Task: estimate the vdW-DF3-opt2 result for Cs2Ba3(P2O7)2 (space group P212121).
Answer: lattice constant a 8.998 Å, unit-cell parameter b 9.542 Å and c 18.725 Å
In the lab, it shows a = 9.017, b = 9.606, c = 18.689 Å (296 K, diffraction, on the paper's own axes).

Task: estimate the AM05 result for Cs2ZnGe3Se8 (space group P2_12_12_1, orthorhombic) (remark: it relaxed far from the starting structure).
Answer: lattice constant a 7.613 Å, unit-cell parameter b 13.783 Å and c 17.772 Å
When it is measured, a = 7.576, b = 12.619, c = 17.654 Å (293 K, diffraction, on the paper's own axes).